Computed values

We ran HSE06 on SrPdSb [P63/mmc] and found that its heat of formation is -1.05 eV atom⁻¹.
We ran r2SCAN on LuSc4 [I4/mmm, #139] and found that its heat of formation is 0.06 eV atom⁻¹.
We ran r2SCAN on ScAl3GeO8 [Cm] and found that its heat of formation is -3.03 eV atom⁻¹.
We ran MACE-MPA-0 (machine-learned potential) on geikielite (MgTiO3) [R-3, #148] and found that its heat of formation is -3.12 eV atom⁻¹. Measurements on it find a formation enthalpy of -1570 kJ/mol, or -3.26 eV/atom (298 K, Kubaschewski's thermochemical tables).